First-principles data

crystal & symmetry & case & functional & average volume per atom [Å³ per atom] & measured \\
\hline
La$_2$InTe & Cmcm, orthorhombic & - & PET-MAD-S 1.6 (machine-learned potential) & 33.0 & - \\
W$_3$N$_2$ & R$\bar{3}$m, rhombohedral & - & r2SCAN meta-GGA & 11.3 & - \\
Zr$_2$SSe$_3$ & P$\bar{1}$, triclinic & - & r2SCAN+rVV10 & 25.7 & - \\
HfCu$_3$Se$_4$ & P$\bar{4}$3m, cubic & - & GGA-PBEsol & 22.0 & - \\
HfZr2Pd & P4/mmm & - & HISS & 20.6 & - \\
Sn$_3$Ge$_6$Si & R3m, rhombohedral & - & r2SCAN meta-GGA & 26.1 & - \\
magnesium metasilicate & Ibam, orthorhombic & - & GGA-PBEsol & 14.1 & MgSiO3 (Pbca): volume 10.39 Å³/atom (diffraction) \\
chlorine monofluoride & P2$_1$/c, monoclinic & at p = 4.5 GPa & HSE06+D3 & 16.0 & - \\
Rb2SiSe3 & P-1 & - & GGA-PBEsol & 32.9 & - \\
Ni2Ga2Al & P-3m1 & -0.5% biaxial strain in the (0001) plane & PET-OMAD-S (machine-learned potential) & 13.3 & - \\
Na$_2$SCl$_4$IBr & I4, tetragonal & - & PBEsol+D3 & 26.1 & - \\
Cu$_2$CdGeS$_2$Se$_2$ & Fmm2, orthorhombic & ε$_{biax}$ = -3.6% in the (001) plane & PET-OMAD-S (machine-learned potential) & 20.4 & - \\
Cu2ZnZrSe4 & I-4 & - & PET-OMAD-S (machine-learned potential) & 22.5 & - \\
Al$_5$AsSb$_4$ & R3m, rhombohedral & +2% uniaxial deformation along [1$\bar{1}$00] & HSE06 hybrid DFT & 28.3 & - \\
MgMn2O8 & P-3m1 & - & r2SCAN+D3(BJ) & 13.4 & - \\
Sc$_3$Al$_2$GaN$_6$ & P3m1, trigonal & - & r2SCAN+D3(BJ) & 12.4 & - \\
B$_2$NP & P$\bar{4}$m2, tetragonal & ε$_{biax}$ = +2% in the (001) plane & PET-OMat-S (machine-learned potential) & 9.1 & - \\
Co$_2$InGe$_2$ & C2/m, monoclinic & - & HSE06 hybrid DFT & 14.9 & - \\
In3GaAl2N6 & P3m1 & - & HSE06 hybrid DFT & 13.0 & - \\
SrGe4O9 & C2 & - & r2SCAN+rVV10 & 12.4 & SrGe4O9 (P321): volume 12.60 Å³/atom (293 K, diffraction) \\
BaSrMgB$_2$O$_6$ & Cm, monoclinic & - & r2SCAN meta-GGA & 12.0 & - \\
platinum & - & +1% uniaxial deformation along [001] & GFN1-xTB (tight binding) & 17.3 & unstrained Pt (Fm-3m): volume 15.09 Å³/atom (diffraction) \\
ω-Nb & P6/mmm & - & DFT-LDA & 17.4 & Nb (Im-3m): volume 17.98 Å³/atom (diffraction) \\
gallium mononitride & - & +2.4% uniaxial deformation along [1$\bar{1}$00] & GGA-PBEsol & 11.5 & unstrained GaN (P63mc): volume 11.52 Å³/atom (diffraction) \\